DFT results

PET-OMat-S+D3(BJ) (machine-learned potential) run on tungsten(IV) sulfide in P63/mmc, #194 finished: volume = 17.6 Å³/atom; vs expt.: volume 17.68 Å³/atom (diffraction)
PBE run on HfTiV2C2N2 in P4/mmm, 1 + 1 superlattice finished: calculated band gap = 0.00 eV
MACE-MPA-0 (machine-learned potential) run on InGa2N2Sb in Imm2, #44 finished: energy of formation = -0.08 eV/atom
PBEsol run on Fe2TeSeS2 in Pm, #6, 1 + 1 superlattice finished: energy of formation = -0.44 eV/atom
PBEsol run on SnSiC2 in P63mc, #186 finished: mean electron mass = 0.31 m_e
PET-OMAD-S (machine-learned potential) run on Pd2SiGe in Pmc21, #26, 1 + 1 superlattice finished: shear modulus (Hill average) = 52.89 GPa, Young's modulus (Hill average) = 141.6 GPa, highest zone-centre vibration of the computed cell = 344.9 cm⁻¹, Poisson's ratio (Hill average) = 0.339, longitudinal speed of sound in a polycrystal = 5.030 km/s, transverse speed of sound in a polycrystal = 2.482 km/s
PBE run on ZrTiTa2Si3Ge in Pm, 1 + 1 superlattice finished: density of states within about 0.4 eV of the Fermi level = 0.551 states/eV per atom
MACE-MPA-0 (machine-learned potential) run on EuCd2SbAs in P-3m1, #164, 2 + 2 superlattice finished: volume = 27.8 Å³/atom
optB88-vdW run on Zn4Se2TeS in Pm, #6, 1 + 1 superlattice finished: mean electron mass = 0.10 m_e
LDA run on Nb2Mo3W3 in R-3m, #166, 1 + 1 superlattice finished: density of states within about 0.4 eV of the Fermi level = 0.476 states/eV per atom
PBE run on FeMoCo3Pt3 in Pmm2, #25, 2 + 2 superlattice finished: density of states within about 0.4 eV of the Fermi level = 0.964 states/eV per atom, spin polarisation near the Fermi level = -28.48 %, largest spin moment on one atom = 3.106 μB
MACE-MPA-0 (machine-learned potential) run on Tl2O, sheet, two layers, turned 180°, Tl over Tl finished: binding energy of the two layers = 0.021 J/m²
HSE06@PBE run on cubic perovskite cesium cadmium tribromide in Pm-3m, #221 finished: calculated band gap = 1.75 eV; vs expt.: CsCdBr3 (P63/mmc): optical gap 4.1 eV (experimental value quoted from earlier work)
PW91 run on zirconium(IV) carbide in P63/mmc, #194 finished: volume = 13.0 Å³/atom; vs expt.: ZrC (Fm-3m): volume 12.98 Å³/atom (298 K, diffraction)
PET-OMat-S (machine-learned potential) run on Co4Mn2TiSb in P4/nmm, #129, 2 + 2 superlattice finished: shear modulus (Hill average) = 80.99 GPa, Young's modulus (Hill average) = 206.2 GPa, Poisson's ratio (Hill average) = 0.273, longitudinal speed of sound in a polycrystal = 5.618 km/s, transverse speed of sound in a polycrystal = 3.140 km/s, elastic Debye temperature = 442.4 K
r²SCAN+D3(BJ) run on InGaS2, atomically thin sheet, two layers, turned 180°, S over a hollow finished: calculated smallest direct gap = 1.856 eV
r2SCAN run on SrPbBiTaO6 in Cm, 1 + 1 superlattice finished: mean electron mass = 0.85 m_e
HSE06 run on AlAsS2Se2 in P-4, #81 finished: calculated band gap = 2.01 eV
PBE run on YScN2 in R-3m, #166 (remark: doubtful: it includes the strain energy of another functional's geometry) finished: energy of formation = -1.75 eV/atom
MACE-MPA-0 (machine-learned potential) run on Hf4Pt2AlGa in Pmmm, #47, 2 + 2 superlattice finished: energy of formation = -0.67 eV/atom
r2SCAN run on HfNb2TiSi8 in Amm2, #38 finished: density of states within about 0.4 eV of the Fermi level = 0.380 states/eV per atom
MACE-MPA-0+D3(BJ) (machine-learned potential) run on KLaHf2O6 in P4/mmm, #123 finished: elastic constant C44 = 77.65 GPa, highest zone-centre vibration of the computed cell = 787.1 cm⁻¹, Poisson's ratio (Hill average) = 0.280, longitudinal speed of sound in a polycrystal = 6.297 km/s, transverse speed of sound in a polycrystal = 3.484 km/s, elastic Debye temperature = 481.8 K
PBE+D3(BJ) run on WSSe, atomically thin sheet, two layers, parallel, S over a hollow (remark: doubtful) finished: electron affinity = 3.28 eV
PBEsol run on Zr2TaNbC2N2 in Pc, #7, 2 + 2 superlattice finished: volume = 11.5 Å³/atom
HSE03 run on GeBiSbS4, sheet, two layers, parallel, S over S (remark: doubtful: the step to a band edge, which was taken from another method's bands, may not hold here) finished: work function = 6.50 eV
PET-OMat-S (machine-learned potential) run on Li2Ag4SnGe in P4/nmm, #129, 2 + 2 superlattice finished: energy of formation = -0.21 eV/atom
RPBE run on scandium orthoniobate in Cmmm, #65 (remark: doubtful: it includes the strain energy of another functional's geometry) finished: energy of formation = -2.88 eV/atom
PBEsol run on CdB in P63/mmc, #194 finished: density = 6.904 g/cm³, mean distance to the nearest neighbour = 2.136 Å, lattice constant a = 4.617 Å, lattice constant c = 3.211 Å, mean distance from Cd to its 3 nearest neighbours = 2.666 Å
PBEsol run on NaLiTaNbO6 in R3, #146, 1 + 1 superlattice finished: mean electron mass = 1.15 m_e
r²SCAN+rVV10 run on 3R-MoSSe in R3m, #160 finished: hole mass (harmonic mean over directions) = 0.817 m_e, shear modulus (Hill average) = 36.11 GPa, Young's modulus (Hill average) = 88.59 GPa, elastic constant C11 = 208.3 GPa, elastic constant C12 = 53.57 GPa, elastic constant C13 = 14.02 GPa
r²SCAN0+D4 run on AlSbO3 in Pm-3m, #221 finished: calculated band gap = 2.88 eV
r2SCAN run on B1 lithium chloride finished: calculated band gap = 7.29 eV; vs expt.: band gap 9.4 eV (NaCl structure)